| Compound | Symmetry | Case | Method | Computed bandgap [eV] | experiment |
|---|---|---|---|---|---|
| CdHe<sub>2</sub>TiF<sub>6</sub> | Fm-3m | - | WC | 4.93 | - |
| Cd2MnS3 | P63mc | on the lattice of Cd2ZnS3 | r2SCAN+rVV10 | 1.01 | - |
| CaTl<sub>2</sub>I<sub>4</sub> | C2/m | -3.6% [010] uniaxial strain, lateral dimensions fixed | HSE06 hybrid DFT | 3.01 | - |
| BaCaAu2P2 | P-3m1 | - | revTPSS | 0.00 | - |
| ordered CaMg<sub>2</sub>Te<sub>2.5</sub>S<sub>0.5</sub> | C2/m | - | GGA-PBEsol | 1.06 | - |
| NiCu2Sn2 | P-6m2 | - | r2SCAN meta-GGA | 0.00 | - |
| AlB2-type hafnium diboride | - | - | HSE06 hybrid DFT | 0.00 | band gap = 0 eV (a metal, no gap) |
| WNi4 | I4/m | -1% uniaxial strain along [100] | r2SCAN meta-GGA | 0.00 | - |
| NbCo | P2/m | - | LDA (VWN) | 0.00 | - |
| Rh<sub>2</sub>CoAl<sub>4</sub> | R-3m | - | rev-vdW-DF2 | 0.00 | - |
| Nb<sub>2</sub>W<sub>3</sub>Mo<sub>4</sub> | P-3m1 | biaxially strained by +1% in the (0001) plane, cell otherwise fixed | HSE06 hybrid DFT | 0.00 | - |
| NaAlSi | P6<sub>3</sub>/mmc | - | revPBE0 | 1.43 | NaAlSi (P4/nmm): band gap = 0 eV (a metal, no gap) |
| B<sub>5</sub>N<sub>4</sub>Sb | I-4 | - | GFN1-xTB (tight binding) | 4.41 | - |
| zinc-blende beryllium telluride | - | - | HSE06 hybrid DFT | 2.71 | band gap = 2.8 eV (zinc blende, 300 K, indirect, optical reflection) |
| Li<sub>2</sub>MgSnSe<sub>4</sub> | I-4 | - | r2SCAN meta-GGA | 2.30 | Li2MgSnSe4 (orthorhombic): band gap = 2.62 eV |
| WTiSe<sub>3</sub>Te | P3m1 | - | optB88-vdW | 0.00 | - |
| SrGeF<sub>6</sub> (strontium hexafluorogermanate) | Fm-3m | (111) in-plane biaxial strain of -2.4% | GGA-PBEsol | 6.32 | - |
| AuIrO<sub>2</sub> | P6<sub>3</sub>/mmc | constrained to the AuAlO<sub>2</sub> lattice | HSE06 hybrid DFT | 1.89 | - |
| ε-Ag3Sn | Pmmn | -0.75% uniaxial strain along [010] | HISS | 0.00 | unstrained Ag3Sn (Pmmn): band gap = 0 eV (a metal, no gap) |
| YFI<sub>2</sub> | P6<sub>3</sub>/mmc | - | DD-RSH-CAM | 4.47 | - |
| rock-salt indium phosphide | - | - | GAM | 0.00 | InP (phase not stated): band gap = 1.41 eV (77 K, direct) |
| Ba<sub>2</sub>LuAsO<sub>6</sub> | Fm-3m | - | r2SCAN meta-GGA | 3.86 | - |
| ordered In<sub>0.5</sub>Al<sub>0.5</sub>P | P-4m2 | (100) in-plane biaxial strain of +3% | GW (G₀W₀@HSE06) | 2.07 | In0.5Al0.5P (alloy, F-43m): smallest direct gap = 2.61 eV (film, 6e+17 carriers per cm³, p-type cladding layer in laser structure, photoreflectance) |
| pyrite-type PtBi2 | Pa-3 | - | N12 | 0.00 | band gap = 0 eV (β, a metal, no gap) |
| Cd<sub>2</sub>InPN<sub>4</sub> | Pmn2<sub>1</sub> | constrained to the Mg<sub>2</sub>InPN<sub>4</sub> lattice | EV93 | 1.13 | - |
| La<sub>4</sub>Ti<sub>3</sub>O<sub>12</sub> | R-3 | (11-20) in-plane biaxial strain of +1.2% | HISS | 5.30 | La4Ti3O12 (R-3): optical gap = 3.9 eV (at an unstated temperature, from a diffuse-reflectance Tauc plot, on a powder) |
| YZrNi<sub>4</sub>Al<sub>2</sub> | P-6m2 | constrained to the ScZrNi<sub>4</sub>Al<sub>2</sub> lattice | HSE06 hybrid DFT | 0.00 | - |
| ordered In<sub>0.2</sub>Al<sub>0.8</sub>As<sub>0.2</sub>Sb<sub>0.8</sub> | R3m | -0.75% uniaxial deformation along [11-20] | HSE06 hybrid DFT | 0.51 | - |
| La<sub>2</sub>CuSi | Pmmm | constrained to the La<sub>2</sub>AgSi lattice | HSE06 hybrid DFT | 0.00 | - |
| Ge3S4Se2 | P3m1 | - | r2SCAN meta-GGA | 0.24 | - |
| zircon-type scandium arsenate | - | - | r2SCAN0 | 7.13 | - |
| ordered Mg<sub>0.25</sub>Cd<sub>0.75</sub>Se | P-43m | - | HSE06 hybrid DFT | 1.98 | - |